K9Eu3Si12O32F2 (P-1): theory against experiment

### Volume
| source | value | notes |
|---|---|---|
| lab | 15.32 Å³/atom | 296 K, diffraction |
| r2SCAN | 15.35 Å³/atom | calculated |